With PBE, we obtain for orthorhombic zinc tin nitride (space group Pna2₁) (remark: doubtful: the gap is so narrow that the bands may be crossed or inverted) a computed band-gap energy of 0.11 eV.
Calculations on wurtzite CdS (space group P63mc) with PBE yield an elastic stiffness c33 of 87.25 GPa and an elastic stiffness c44 of 15.22 GPa. In experiments on it, the C33 is 94.1 GPa (hexagonal, single crystal, 298 K) and the C44 is 15 GPa (wurtzite, 300 K).
Calculations on Ag4CuNiSn2 (space group Pm) with PET-OMat-S (machine-learned potential) yield an E_form of 0.03 eV atom⁻¹.
With GW (G0W0@PBE), we obtain for NaLiS₂ (sodium lithium sulfide) (space group P6₃/mmc) ((0001) in-plane biaxial strain of +1.5%) a computed direct band gap of 2.662 eV.
Calculations on tetragonal barium metatitanate (space group P4mm) (uniaxial strain ε = -1.2% along [110]) with rigid-ion Morse (force field) yield a cell volume per atom of 12.8 Å³/atom. Experiment gives unstrained BaTiO3 (P4mm) a volume of 12.85 Å³/atom (diffraction).
Calculations on IrHf2NbO8 (space group Cmm2) (-2.4% uniaxial strain along [100]) with PET-OMat-S (machine-learned potential) yield a cell volume per atom of 12.0 Å³/atom.
Calculations on delta-AuSn (space group P63/mmc) (+1% uniaxial strain along [1-100]) with PET-OMAD-S (machine-learned potential) yield a cell volume per atom of 22.5 Å³/atom. As measured, unstrained AuSn (P63/mmc) has a volume of 22.35 Å³/atom (diffraction).
With PBEsol, we obtain for TaNbO₅ (tantalum niobium oxide) (space group Pmm2) (sheared by +1.8% between the [010] and [100] axes) a mean nearest-neighbour distance of 1.885 Å, a minimum first-shell coordination distance d_min of Ta of 1.867 Å and a first-shell Ta bond distance (max.) of 2.188 Å.
With PET-OMAD-S (machine-learned potential), we obtain for PdFeAs₂Se₂ (space group P2₁) a cell volume per atom of 16.7 Å³/atom.
With PBEsol, we obtain for MgCd₃Zn₄O₈ (magnesium cadmium zinc oxide) (space group P3m1) ((0001) in-plane biaxial strain of -2%) a (0001) out-of-plane strain of 2.051 %.
With PET-MAD-S 1.6 (machine-learned potential), we obtain for VWO5 (space group I4mm) a lowest zone-centre optic mode frequency (negative when imaginary) of -208.7 cm⁻¹.
Calculations on ScMn₅Sn₂C₂ (scandium manganese tin carbide) (space group I4/mmm) ((110) in-plane biaxial strain of +1.5%) with PBE yield a lattice parameter a of 5.754 Å, a c of 8.704 Å, a density of 6.701 g/cm³, a mean nearest-neighbour distance of 2.226 Å, a minimum first-shell coordination distance d_min of Mn of 2.004 Å and a first-shell Mn bond distance (max.) of 2.081 Å.